| Crystal | Symmetry | Case | Functional | Remark | Result | measured |
|---|---|---|---|---|---|---|
| CaDyTiNbO4N2 | Pc | - | MS2 | - | formation energy from the elements -2.6 eV atom⁻¹ | - |
| Mg2GaSbN4 | I-4 | - | r²SCAN | - | formation energy from the elements -0.6 eV atom⁻¹ | - |
| Cr2Nb8Mo4O7 | P4/mmm | - | Meep, on r²SCAN | - | wire-grid polarizer extinction ratio at 365 nm 34.7 dB; WGP transmission T (λ = 365 nm) 65 % | - |
| YScTe2SeS | P1 | - | r²SCAN | - | net magnetic moment μ 0.0 μ_B/atom | - |
| iron(II) titanate | P-1 | - | r²SCAN+U | - | largest site-resolved magnetic moment 3.42 Bohr magnetons; μ0M 0.00 T; energy of the lowest non-ferromagnetic order relative to the ferromagnetic state -3 meV per magnetic atom | FeTiO3 (ilmenite, R-3): ordered moment 4 μB (for Fe) |
| HfMnCo4Al2 | P4/mmm | - | r²SCAN | - | formation energy from the elements -0.4 eV atom⁻¹ | - |
| calcium sulfate | Cmcm | - | a learned potential, harmonic, on a structure that the potential relaxed and DFT didn't | - | lowest Γ-point optical phonon frequency from a machine-learned potential (negative if imaginary) -54 cm-1; ML-potential frequency of the top Gamma-point phonon excluding the LO shift 1272 cm-1; phonon ω_min over cell-doubling q (ML potential, < 0 if imaginary) -64 cm-1; most negative phonon frequency (MLIP, 0 if no imaginary modes) -64 cm-1; maximum phonon frequency (machine-learning potential) 1278 cm-1 | highest zone-centre phonon 1160 cm⁻¹ (Raman) |
| sodium bismuthate | R3c | - | HSE06 | - | calculated band gap 1.4 eV | NaBiO3 (R-3): band gap 2.62 eV |
| CaNiCo2O6 | R-3 | (0001) surface, spin polarisation off | r²SCAN+rVV10 | - | specific surface energy 1.4 J m-2 | - |
| ordered GaSb0.5As0.5 | Pna21 | (010) surface | r²SCAN+rVV10 | - | specific surface energy 0.7 J m-2 | - |
| GaSiCN | P3m1 | - | HSE06 | - | formation energy from the elements -0.4 eV atom⁻¹ | - |
| Li2Ni3Co3TiO9 | P31m | (11-23) surface | r²SCAN | may be polar | specific surface energy 1.3 J m-2 | - |